First-principles data

WTaNbMo3 (space group Cmm2); PET-OMat-S (machine-learned potential) (remark: without LO-TO splitting); highest zone-center phonon frequency: 236 cm-1
GaTe, sheet, +6% biaxial strain in its plane; DFT-PBEsol (remark: without LO-TO splitting); highest zone-center phonon frequency: 264 cm-1
Mn2CoFeGe2 (space group P-6m2); MACE-MPA-0 (machine-learned potential) (remark: without LO-TO splitting); highest zone-center phonon frequency: 259 cm-1
ordered SnS1.5Se0.5 (space group P3m1); PBE+D3(BJ) (remark: without LO-TO splitting); highest zone-center phonon frequency: 335 cm-1
WRuIrCo (space group Pmmm), +1.5% uniaxial strain along [100], other dimensions held; optB88-vdW (remark: without LO-TO splitting); highest zone-center phonon frequency: 219 cm-1
PbSe (space group F-43m); DFT (LDA) (remark: without LO-TO splitting); highest zone-center phonon frequency: 130 cm-1; vs measured: PbSe (NaCl type, Fm-3m): zone-centre TO phonon 44 cm⁻¹ (77 K)
BaSrHfSnO6 (space group Pmmm); MACE-MPA-0 (machine-learned potential) (remark: without LO-TO splitting); highest zone-center phonon frequency: 728 cm-1
ordered CdS0.5Se0.5 (space group R3m); DFT-PBEsol (remark: without LO-TO splitting); highest zone-center phonon frequency: 263 cm-1
NaSbTe2 (space group R-3m), +2.4% uniaxial strain along [0001]; CHGNet 0.3.0 (machine-learned potential) (remark: without LO-TO splitting); highest zone-center phonon frequency: 100 cm-1
ordered PbS0.5Se0.5 (space group R-3m), +0.5% biaxial strain in the (0001) plane; DFT-PBEsol (remark: without LO-TO splitting); highest zone-center phonon frequency: 187 cm-1
rock salt SiC (space group Fm-3m), +3.6% uniaxial strain along [111]; DFT-PBE (remark: without LO-TO splitting); highest zone-center phonon frequency: 335 cm-1; vs measured: unstrained SiC (3-layer polytype, F-43m): highest zone-centre phonon 795 cm⁻¹ (Raman)
RuPt (space group P4/mmm); DFT-PBEsol (remark: without LO-TO splitting); highest zone-center phonon frequency: 212 cm-1